{"formula": "τ-MnAl", "sg": "P4/mmm", "case": "As substituting for Al, 1 in 16", "xc": "hybrid DFT (HSE06)", "near-Fermi-level density of states (DOS, window half-width ≈ 0.4 eV) [states/eV per atom]": 0.404, "spin polarization near the Fermi level [%]": -46.19, "largest local spin magnetic moment μ_spin [Bohr magnetons]": 3.640}
{"formula": "MoTiCN", "sg": "#186", "case": "S_{N} defect, 1 in every 8 substituted", "xc": "DFT (LDA)", "remark": "doubtful: it includes the strain energy of another functional's geometry", "energy of substitution [eV]": 1.2}
{"formula": "kyanite (Al2SiO5)", "sg": "P-1", "xc": "hybrid DFT (HSE06)", "computed largest gap near EF [eV]": 7.721, "computed HOMO-LUMO energy gap ΔEHL [eV]": 7.721, "lab value": "band gap = 9.4 eV (kyanite, 300 K, normal-incidence specular reflectance)"}
{"formula": "PtCsF6", "case": "thin film exposing the (11-20) face, roughly 8 angstroms thick, using the ordered phase's crystallographic axes, outermost fluorine atoms replaced by chlorine", "xc": "HISS+SOC", "vacuum work function [eV]": 8.1}
{"formula": "zircon-type ScVO4", "sg": "I41/amd", "case": "Au substituting for Sc, 1 in 6", "xc": "DFT (PBEsol)", "remark": "doubtful", "computed largest gap near EF [eV]": 1.242, "lab value": "undoped ScVO4 (I41/amd): optical gap = 3.49 eV (77 K, lowest band of the luminescence excitation spectrum)"}
{"formula": "MnTiBa2Se6 (10-10)", "sg": "#164", "case": "6.0 Å thick", "xc": "hybrid DFT (HSE06)", "remark": "not the ground state", "net spin moment [μB per atom]": 0.3}
{"formula": "BaIrAs2", "sg": "Cmcm", "xc": "SOGGA", "remark": "doubtful: it includes the strain energy of another functional's geometry", "ΔHf [eV/atom]": -0.7}
{"formula": "In8Sn", "sg": "I4/mmm", "xc": "rMS-RPBEl", "near-Fermi-level density of states (DOS, window half-width ≈ 0.2 eV) [states/eV per atom]": 0.442}
{"formula": "Pd5La2P2", "sg": "#123", "case": "C_{i}^{0} defect, calculated in a cell of 36 atoms", "xc": "r2SCAN+rVV10", "near-Fermi-level density of states (DOS, window half-width ≈ 0.4 eV) [states/eV per atom]": 0.324}
{"formula": "Ta3Se4 (0001)", "sg": "#176", "case": "8.5 Å thick", "xc": "hybrid DFT (HSE06)", "computed Eg [eV]": 0.0}
{"formula": "La8CuSn2", "sg": "P-1", "case": "(010) surface, 6.4 Å film", "xc": "DFT (PBEsol)", "specific surface energy [J/m^2]": 0.9}
{"formula": "Ge7Si2C3", "sg": "Cm", "case": "neutral C vacancy (site 2 of 3), 36-atom cell", "xc": "DFT (LDA)", "near-Fermi-level density of states (DOS, window half-width ≈ 0.4 eV) [states/eV per atom]": 0.164}